Computed values

1. In7As3PSb3 (P1): PBE ρ_calc 5.300 g/cc, mean nearest-neighbour (NN) spacing 2.692 Å, cell length a 7.761 Å, unit-cell edge length b 7.766 Å, cell parameter along the c axis 7.775 Å, average distance from the In site to its 4 nearest neighbors 2.750 Å
2. Al₂Ga (No. 164), shear strain of +3% between the [1-100] and [0001] directions: PBEsol mean nearest-neighbour (NN) spacing 2.844 Å, minimum first-shell distance around Ga 2.855 Å, maximum first-shell bond length around gallium 3.213 Å
3. KLaO₆Ru₂ (No. 123), ε = +2.4% along [001], all other strain components zero: SevenNet-0 (machine-learned potential) elastic strain energy 5.315 meV per atom, axial stress under uniaxial loading (tensile positive) 5.474 GPa
4. MnS (manganese monosulfide) (No. 166): PBE volume per atom 16.9 A^3/atom; vs experiment: MnS (F-43m): volume = 21.95 Å³/atom (diffraction)